Computed values

- indium arsenide (InAs), slab model of the (110) surface, approximately 9 Å thick, with Sb on the outermost As sites: HSE03 computed band gap 1.11 eV
- YSn$_3$ intermetallic [Pm$\bar{3}$m, no. 221]: PET-MAD-S 1.6 (machine-learned potential) energy of formation -0.40 eV/atom; vs measured: formation enthalpy = -209.2 kJ/mol (calorimetry)